Computed values

At the r²SCAN+U level, the barium gadolinium copper oxide Ba2GdCu3O6 [P4/mmm, no. 123] (remark: with a line 98% as strong at 572 cm⁻¹) shows a ν of the most intense IR absorption of 334 cm^-1.

At the r²SCAN+rVV10 level, monoclinic magnesium tungstate shows a ν of the most intense IR absorption of 571 cm^-1, an IR intensity of the strongest mode of 1253 km/mol per formula unit, a volume-normalised total infrared band strength of 86.61 km/mol per Å³, a relative contribution of the strongest band to the total infrared intensity of 22 % and a maximum phonon frequency ω_max at the Gamma point (no NAC) of 921 cm^-1. In the lab, it shows a highest zone-centre phonon of 917 cm⁻¹ (Raman spectroscopy).

According to r²SCAN+U, the manganese titanium oxide MnTiO4 [P21/c, no. 14] has a ν of the most intense IR absorption of 372 cm^-1, an IR intensity of the strongest mode of 1933 km/mol per formula unit, a volume-normalised total infrared band strength of 200.43 km/mol per Å³, a relative contribution of the strongest band to the total infrared intensity of 16 % and a maximum phonon frequency ω_max at the Gamma point (no NAC) of 797 cm^-1.

According to r²SCAN+U, KGdCuO3 [C2/m] (remark: with a line 84% as strong at 611 cm⁻¹) has a ν of the most intense IR absorption of 397 cm^-1.

According to r²SCAN+U, the manganese tin fluoride MnSnF4 [P-1, no. 2] has a ν of the most intense IR absorption of 380 cm^-1, an IR intensity of the strongest mode of 309 km/mol per formula unit, a volume-normalised total infrared band strength of 22.19 km/mol per Å³, a relative contribution of the strongest band to the total infrared intensity of 16 % and a maximum phonon frequency ω_max at the Gamma point (no NAC) of 452 cm^-1.

According to r²SCAN+U, CoNbO4 [C2/m] has a ν of the most intense IR absorption of 516 cm^-1, an IR intensity of the strongest mode of 2025 km/mol per formula unit, a volume-normalised total infrared band strength of 95.22 km/mol per Å³, a relative contribution of the strongest band to the total infrared intensity of 30 % and a maximum phonon frequency ω_max at the Gamma point (no NAC) of 932 cm^-1.

At the r2SCAN level, the cadmium manganese oxide Cd2Mn3O8 [C2/m, no. 12] (remark: with a line 81% as strong at 492 cm⁻¹) shows a ν of the most intense IR absorption of 414 cm^-1.

According to r2SCAN, zircon-type yttrium orthovanadate has a ν of the most intense IR absorption of 793 cm^-1, an IR intensity of the strongest mode of 2795 km/mol per formula unit, a volume-normalised total infrared band strength of 72.95 km/mol per Å³, a relative contribution of the strongest band to the total infrared intensity of 48 % and a maximum phonon frequency ω_max at the Gamma point (no NAC) of 914 cm^-1. When it is measured, the highest zone-centre phonon is 890 cm⁻¹ (spontaneous Raman).

At the r2SCAN level, the lead tin oxide PbSnO4 [I-4, no. 82] shows a ν of the most intense IR absorption of 679 cm^-1, an IR intensity of the strongest mode of 1496 km/mol per formula unit, a volume-normalised total infrared band strength of 29.00 km/mol per Å³, a relative contribution of the strongest band to the total infrared intensity of 41 % and a maximum phonon frequency ω_max at the Gamma point (no NAC) of 724 cm^-1.

At the r²SCAN+U level, the strontium manganese molybdenum oxide Sr2MnMoO6 [P21/c, no. 14] shows a ν of the most intense IR absorption of 560 cm^-1, an IR intensity of the strongest mode of 1524 km/mol per formula unit, a volume-normalised total infrared band strength of 95.75 km/mol per Å³, a relative contribution of the strongest band to the total infrared intensity of 12 % and a maximum phonon frequency ω_max at the Gamma point (no NAC) of 764 cm^-1.

At the r²SCAN+U level, NiTiTeO6 [P42nm, no. 102] (remark: with a line 95% as strong at 274 cm⁻¹) shows a ν of the most intense IR absorption of 422 cm^-1.

According to r²SCAN+U, the copper molybdenum oxide Cu2MoO5 [C2/m, no. 12] (remark: with a line 91% as strong at 769 cm⁻¹) has a ν of the most intense IR absorption of 884 cm^-1.

At the r2SCAN level, layered perovskite strontium orthotitanate shows a ν of the most intense IR absorption of 135 cm^-1, an IR intensity of the strongest mode of 4283 km/mol per formula unit, a volume-normalised total infrared band strength of 104.62 km/mol per Å³, a relative contribution of the strongest band to the total infrared intensity of 43 % and a maximum phonon frequency ω_max at the Gamma point (no NAC) of 565 cm^-1. In the lab, Sr2TiO4 (I4/mmm) shows a highest zone-centre phonon of 578 cm⁻¹ (powder, Raman).

At the r2SCAN level, lithium molybdate [R-3, no. 148] shows a ν of the most intense IR absorption of 833 cm^-1, an IR intensity of the strongest mode of 1475 km/mol per formula unit, a volume-normalised total infrared band strength of 42.08 km/mol per Å³, a relative contribution of the strongest band to the total infrared intensity of 37 % and a maximum phonon frequency ω_max at the Gamma point (no NAC) of 928 cm^-1.

According to r2SCAN, the copper gallium aluminum selenide CuGaAl4Se8 [P-42m, no. 111] (remark: with a line 81% as strong at 275 cm⁻¹) has a ν of the most intense IR absorption of 360 cm^-1.

According to r2SCAN, Cs4P2Se9 [C2/c, no. 15] (remark: with a line 83% as strong at 338 cm⁻¹) has a ν of the most intense IR absorption of 466 cm^-1.

According to r2SCAN, Al5As3Se3 [Pmm2, no. 25] has a ν of the most intense IR absorption of 360 cm^-1, an IR intensity of the strongest mode of 789 km/mol per formula unit, a volume-normalised total infrared band strength of 14.76 km/mol per Å³, a relative contribution of the strongest band to the total infrared intensity of 20 % and a maximum phonon frequency ω_max at the Gamma point (no NAC) of 425 cm^-1.

According to r²SCAN+rVV10, the zinc indium aluminum sulfide ZnInAlS4 [I-4, no. 82] (remark: with a line 99% as strong at 317 cm⁻¹) has a ν of the most intense IR absorption of 453 cm^-1.

At the r2SCAN level, Cu2ZnSiTe2Se2 [C2, no. 5] (remark: with a line 99% as strong at 346 cm⁻¹) shows a ν of the most intense IR absorption of 378 cm^-1.